Simulation summary

compound, space group, system, theory, remark, result, experimental value
PbSi2C2Sn, P3m1, "+1.5% biaxial strain in the (0001) plane, other dimensions held", rev-vdW-DF2, -, electronic density of states near the Fermi level (within about 0.2 eV) 0.301 states/eV per atom; elastic strain energy 7.671 meV per atom; half-trace of the in-plane stress tensor (compression negative) 4.727 GPa, -
ordered Ta₀.₄Nb₀.₆C, R3̄m, -, PET-OMAD-S (machine-learned potential), -, K_0 285 GPa, -
Au2 Cu1 Ni1, C2/m, at p = 3 GPa, EAM (force field), -, mean atomic volume 14 Å³/atom, -
YGa2, P6/mmm, +1.5% uniaxial strain along [0001], r²SCAN, without LO-TO splitting, ω_max(Γ) 279 1/cm, -
Se6 Ta1 Te2 W3, P6̄m2, -, MACE-MPA-0 (machine-learned potential), doubtful: it includes the strain energy of another functional's geometry, enthalpy of formation -0.5 eV atom⁻¹, -
Sn2SiGeSe8, -, "sheet, +1.2% biaxial strain in its plane", PBE, -, electron affinity (EA) 5.7 eV, -
Ba1 Ga1 H1 Sn1, P3m1, cell parameters taken from SrGaSnH, PBE, -, calculated energy band gap 0.5 eV, -
Mo2 Si3 Zr3, P6₃/mcm, cell parameters taken from Zr₃Ti₂Si₃, r²SCAN, -, calculated energy band gap 0.0 eV, -
Co1 Ni1 Pt1 Ru1, P4mm, -, SevenNet-0 (machine-learned potential), -, enthalpy of formation 0.0 eV atom⁻¹, -
Ag5 Cu1 Sn2, Pmm2, -, PBE, -, lattice parameter a 4.784 Å; b-axis length 5.941 Å; c lattice constant 5.257 Å; theoretical density 9.338 g cm⁻³; mean nearest-neighbor separation 2.923 Å; minimum first-shell distance around Sn 2.926 Å, -
Al7 Cs1 Ge1 Sr1, P4mm, -, PBEsol, doubtful: it includes the strain energy of another functional's geometry, enthalpy of formation -0.1 eV atom⁻¹, -
orthorhombic silicon diselenide, Ibam, (001) in-plane biaxial strain of +0.75%, r2SCAN+D3(BJ), -, min. optical phonon freq. at Γ (imag. as negative) 49.06 1/cm, -
ordered AlP₀.₂₅Sb₀.₇₅, Pmm2, (001) in-plane biaxial strain of -1%, PW91, -, calculated direct band gap 0.679 eV, -
P1 Te3 Ti1, -, isolated sheet, LDA, doubtful, WF 4.4 eV, -
Ca1 In2 Si2, P4mm, "under biaxial strain of +2% in the (001) plane, other dimensions fixed", PBEsol, -, electronic density of states near the Fermi level (within about 0.2 eV) 0.197 states/eV per atom; elastic strain energy 6.529 meV per atom; half-trace of the in-plane stress tensor (compression negative) 2.076 GPa, -
CaF2-type cobalt disilicide, -, -, PBE, -, mean atomic volume 13 Å³/atom, volume 12.87 Å³/atom (diffraction)
Fe1 La2 O6 Sc1, R3̄, -, PBE, not the ground state, calculated energy band gap 0.5 eV, -
Br2 Cu3 O4 Sr2, I4/mmm, -, PBEsol, doubtful, electronic density of states near the Fermi level (within about 0.4 eV) 0.250 states/eV per atom, -
Al2 Lu1 O6 Y1, R32, -, MACE-MPA-0 (machine-learned potential), without LO-TO splitting, ω_max(Γ) 754 1/cm, -
PbZnS2, R3m, -, PBE, -, conduction-band effective mass 0.53 mₑ, -
ordered Ge₀.₅Si₂.₅C, R3m, (0001) in-plane biaxial strain of +2%, PBEsol, -, out-of-plane strain normal to (0001) -1.837 %, -
Cr1 Fe1 Ga1 Zn1, P4mm, -, PBE+rVV10L, -, calculated energy band gap 0.0 eV, -
Ge1 N2 O1 Si1, P2₁, (001) in-plane biaxial strain of -2.4%, PET-OMat-S (machine-learned potential), -, elastic strain energy 11.69 meV per atom; half-trace of the in-plane stress tensor (compression negative) -6.022 GPa, -
Hf1 N4 Nb3, C2/c, -, PBE, -, enthalpy of formation -1.3 eV atom⁻¹, -